Simulation summary

Within r2SCAN+U+rVV10, cubic Cs$_{2}$KMoCl$_{6}$ (Fm$\bar{3}$m) is found to have a magnetization M of 0.00 μB per atom. CrFeB2 (I41md) was studied in DFT-PBE, where its enthalpy of formation equals -0.43 eV per atom. Within DFT-r2SCAN, orthorhombic ScPdP (Pnma) is found to have a bulk modulus of 146 GPa. Within DFT-PBE, tetragonal TlSr$_{2}$I$_{5}$ (I4cm) is found to have an enthalpy of formation of -1.42 eV per atom. orthorhombic Ru$_{2}$P (Pnma) was studied in DFT-r2SCAN, where its enthalpy of formation equals -0.44 eV per atom. orthorhombic LaCo$_{2}$Si$_{3}$ (Cmcm) was studied in DFT-r2SCAN, where its bulk modulus equals 153 GPa. Within an optimally tuned hybrid (PBE-based), orthorhombic BOF (Pca2$_{1}$) is found to have a computed lowest direct band gap minus fundamental band gap from the optimally tuned hybrid of 0.00 eV, a tuned amount of Fock exchange in the short range of 36.8 % and a spread of the Wannier function used for tuning of 2.14 Å². GdWO4Cl (C2/m) was studied in r2SCAN+rVV10, where its enthalpy of formation equals -2.83 eV per atom. Within DFT-r2SCAN, Ca2VO3Cl (P4/nmm) is found to have a density ρ of 3.55 g/cc, a decomposition energy (negative if stable) of 41 meV per atom, an energy of cohesion of 5.57 eV per atom and a total density of states (TDOS) at E$_{F}$ of 0.15 per eV per atom. Within DFT-PBE, elpasolite-type Rb$_{2}$NaAlF$_{6}$ is found to have a V/N of 15.1 Å³ per atom. rhombohedral La$_{2}$YO$_{4}$F (R$\bar{3}$m) was studied in DFT-HSE06, where its computed smallest valence-to-conduction band separation at the same k-point equals 5.22 eV, its density ρ equals 5.92 g/cc and its decomposition energy (negative if stable) equals 156 meV per atom. Experiment gives Ba2SiS4 (Pnma) a density of 3.88 g/cm³ (orthorhombic, direct density measurement). Within r2SCANh, orthorhombic Ba$_{2}$SiS$_{4}$ (Pnma) is found to have a computed smallest valence-to-conduction band separation at the same k-point of 4.17 eV, a density ρ of 3.86 g/cc and a decomposition energy (negative if stable) of 8 meV per atom. Within DFT-r2SCAN, NiAs-type CoSe is found to have a maximum local magnetic moment of 1.54 μB, a μ$_{0M}$ of 0.53 T, a magnitude of the spin polarization at the Fermi level of 6 % and an energy gain of the FM state over the most stable alternative spin configuration of 12 meV per magnetic atom. tetragonal ThIn (I4$_{1}$/amd) was studied in DFT-PBEsol, where its computed band gap E$_{g}$ equals 0.00 eV. Within r2SCAN+rVV10, monoclinic FeCl$_{3}$·2H$_{2}$O (C2/m) is found to have a maximum local magnetic moment of 3.83 μB, a μ$_{0M}$ of 0.00 T and an energy gain of the FM state over the most stable alternative spin configuration of -139 meV per magnetic atom. Within DFT-r2SCAN, tetragonal Rh$_{2}$TiSn (I4/mmm) is found to have a V/N of 15.5 Å³ per atom. CaMnGe (P-62m) was studied in DFT-r2SCAN, where its density ρ equals 4.42 g/cc, its decomposition energy (negative if stable) equals 100 meV per atom, its energy of cohesion equals 3.58 eV per atom and its total density of states (TDOS) at E$_{F}$ equals 0.05 per eV per atom. Within PBEsol+DMFT at 600 K with a fixed double counting, paramagnetic, YCo4Ge2 (P42/mnm) (double counting: fixed, kelvin: 600) is found to have an energy gap from paramagnetic DMFT of 0.0 eV, an effective mass enhancement from dynamical mean-field theory of 1.5, a γ$_{DMFT}$ per f.u. of 19.5 mJ/(mol K²), a largest long-lived local moment along one axis in paramagnetic DMFT of 0.2 μB and a highest DMFT-calculated instantaneous local moment along the quantization axis of 1.46 μB. tetragonal BaMnNiAs$_{2}$ (P4/nmm) was studied in DFT-r2SCAN, where its magnetization M equals 0.00 μB per atom. Experiment gives AcCl3 (P63/m) a volume of 28.74 Å³/atom (diffraction). hexagonal AcCl$_{3}$ (P6$_{3}$/m) was studied in r2SCAN+rVV10, where its V/N equals 28.6 Å³ per atom. Ti4Ni4Si7 (I4/mmm) was studied in DFT-r2SCAN, where its V/N equals 12.8 Å³ per atom. Within r2SCAN+D4, LiOH (R3m) is found to have a computed smallest valence-to-conduction band separation at the same k-point of 5.64 eV. FeCoIrGa (F-43m) was studied in DFT-r2SCAN, where its enthalpy of formation equals -0.36 eV per atom. Within DFT-r2SCAN, Y3Sc9Ge4 (P4mm) is found to have an enthalpy of formation of -0.57 eV per atom.